C8H9IO2 (Cmc21): theory against experiment

Volume: lab: 11.51 Å³/atom (296 K, diffraction) | calculated: r2SCAN+rVV10 10.72 Å³/atom